Calculated properties

## BaPH in R3m, #160
DFT (r2SCAN) results
volume: 25 Å³/atom

## ScCr3Se4S2 in P-1
DFT (r2SCAN) results
volume: 20 Å³/atom

## SrNi$_{2}$Ge$_{2}$ in I4/mmm, #139
DFT (r2SCAN) results
volume: 18 Å³/atom

## BaUO$_{2}$F$_{4}$ in C2/m, #12
DFT (r2SCAN) results
volume: 16 Å³/atom

## Tc3BeAlSi4 in Imm2
DFT (r2SCAN) results
volume: 13 Å³/atom

## BaHgSn in P6$_{3}$/mmc, #194
r2SCAN+rVV10 results
volume: 33 Å³/atom
measured: volume = 33.17 Å³/atom (diffraction)

## BaSrHfZrO6 in P4mm
r2SCAN+rVV10 results
volume: 14 Å³/atom

## K$_{2}$ZnSnSe$_{4}$ in I-4, #82
DFT (r2SCAN) results
volume: 31 Å³/atom